{"formula": "LaPdCuSn2 (010)", "sg": "P21/m, no. 11", "case": "11.1 Å thick layer", "xc": "AM05", "remark": "doubtful: it includes the strain energy of another functional's geometry", "surface energy per unit area [J m-2]": 1.16}
{"formula": "MgCd7S4Se4", "sg": "P1", "case": "In substituting for Cd (site 2 of 7), 1 in 14", "xc": "r2SCAN", "energy of substitution [eV]": 1.03}
{"formula": "B3 BeSe", "case": "Au incorporated on the Be sublattice, substitution level 1/27", "xc": "HSE06", "remark": "doubtful", "total magnetic moment per cell [Bohr magnetons]": 1}
{"formula": "B2 TiRu", "sg": "Pm-3m", "case": "Mo substituting for Ti, 1 in 16", "xc": "r²SCAN+D3(BJ)", "remark": "doubtful", "energy of substitution [eV]": 2.24}
{"formula": "Heusler-type Mn3Si (110)", "case": "7.9 Å thick layer", "xc": "LDA", "remark": "doubtful: it includes the strain energy of another functional's geometry", "surface energy per unit area [J m-2]": 3.16}
{"formula": "PdSe2", "sg": "Pa-3", "expt.": "PdSe2 (Pbca): volume = 21.20 Å³/atom (diffraction)", "xc": "MACE-MPA-0 (machine-learned potential)", "V/N [Å³ per atom]": 20.4}
{"formula": "Si7C5Ge2", "sg": "Imm2, no. 44", "xc": "LDA", "D(E) averaged from about 0.4 eV below to about 0.4 eV above E_F [states/eV per atom]": 0.123}
{"formula": "CeRuSi3", "sg": "I4mm, no. 107", "xc": "v2-sregTM", "D(E) averaged from about 0.2 eV below to about 0.2 eV above E_F [states/eV per atom]": 0.802}
{"formula": "Pb2CdSeTe2 (110)", "sg": "C2/m, no. 12", "case": "12.5 Å thick layer", "xc": "HSE06", "surface energy per unit area [J m-2]": 0.14}
{"formula": "Co3Al", "sg": "Fm-3m, no. 225", "case": "Fe incorporated on the Co sublattice (next to 4 Al and 4 Co), substitution level 1/24", "xc": "PBEsol+DMFT", "highest long-lived on-site d-electron moment in the paramagnetic (PM) phase [Bohr magnetons]": 1.712, "instantaneous d-shell moment (maximum over sites) [Bohr magnetons]": 2.273}
{"formula": "SiTe2", "sg": "Ibam, no. 72", "xc": "rev-vdW-DF2", "E_form [eV/atom]": 0.03}
{"formula": "FeCoNi", "sg": "Imm2, no. 44", "case": "Pt incorporated on the Ni sublattice, substitution level 1/9", "xc": "PBEsol", "D(E) averaged from about 0.4 eV below to about 0.4 eV above E_F [states/eV per atom]": 1.171, "degree of spin polarisation around E_F [%]": -47.79, "total magnetic moment per cell [Bohr magnetons]": 43.19, "highest spin magnetic moment among all atomic sites [Bohr magnetons]": 2.588}
{"formula": "Ti3Co2Al3", "sg": "P-62m", "case": "(10-10) surface, 5.8 Å film", "xc": "WC", "D(E) averaged from about 0.2 eV below to about 0.2 eV above E_F [states/eV per atom]": 0.978}
{"formula": "YVN2", "sg": "P63/mmc, no. 194", "case": "neutral vacant Y site, 32-atom simulation cell, with respect to the elemental phases", "xc": "SevenNet-0 (machine-learned potential)", "defect formation enthalpy ΔH_f [eV]": 2.35}
{"formula": "Be2Zn3S3Se2", "sg": "R3m, no. 160", "case": "neutral vacant Be site (next to 3 S and 1 Se), 40-atom simulation cell, with respect to the elemental phases", "xc": "PET-OMat-S (machine-learned potential)", "defect formation enthalpy ΔH_f [eV]": 3.36}
{"formula": "B11 TiCu", "case": "Mn incorporated on the Ti sublattice, substitution level 1/16", "xc": "r²SCAN+rVV10", "energy of substitution [eV]": 0.50}